1. WPO5 [C2/c], S substituting for O (site 1 of 3), 1 in 20: DFT-PBEsol energy of substitution 3.11 eV
2. ScNi2Zn [P4/mmm], (110) surface, 4.4 Å film: DFT-PBEsol (remark: doubtful) density of states within about 0.2 eV of the Fermi energy 0.541 states/eV per atom
3. FeCo4, thin (0001)-oriented layer, about 8 Å thick ({111} on the underlying cubic axes): PBEsol+DMFT largest paramagnetic-state d-shell local moment at long times 2.173 μ_B, highest instantaneous on-site magnetic moment of the d electrons 2.551 μ_B
4. Na16Ba6N [Im-3m]: DFT-r2SCAN density of states within about 0.4 eV of the Fermi energy 0.743 states/eV per atom
5. cubic Ce3Pt3Bi4 [I-43d, No. 220], lead substituting for bismuth, 1 in 16: DFT-HSE06 calculated widest DOS gap near the Fermi level EF 0.570 eV, calculated energy of the lowest unoccupied state relative to the highest occupied state 0.000 eV; vs expt.: undoped Ce3Pt3Bi4 (I-43d): band gap = 0.01 eV (roughly, a Kondo gap, at an unstated temperature)
6. rhombohedral Sn3Te4 [R-3m, No. 166], neutral tellurium on the tin site (site 2 of 2), 28-atom cell, Sn-rich: MACE-MPA-0 (machine-learned potential) (remark: doubtful: it includes the strain energy of another functional's geometry) formation energy 1.14 eV
7. YBr3, neutral Y vacancy in a sheet, 32-atom cell: HSEsol ionization potential 7.96 eV
8. WMo2Se3Te3 [Cm]: HSE06+D3 calculated minimum direct band gap 1.822 eV
9. InGaAl3Sb5 [P1], Tl substituting for Al (site 3 of 3), 1 in 9: DFT-HSE06 (remark: doubtful: it includes the strain energy of another functional's geometry) energy of substitution 0.82 eV
10. rhombohedral Mg2Ni3B [R-3m, No. 166], neutral boron on the nickel site, 24-atom cell: DFT (LDA) density of states within about 0.4 eV of the Fermi energy 0.420 states/eV per atom
11. Nb2WSi3C6 [P3m1], As substituting for C (site 1 of 6), 1 in 24: DFT-r2SCAN lattice constant a 3.223 angstrom, lattice parameter c 16.46 angstrom, avg. dopant–NN distance (4 neighbors) 2.230 angstrom, lattice volume change on a per-atom basis 2.837 %
12. orthorhombic BaSr2Zn4 [Immm, No. 71], (100) surface plane, 4.4 Å film: DFT-r2SCAN density of states within about 0.2 eV of the Fermi energy 0.967 states/eV per atom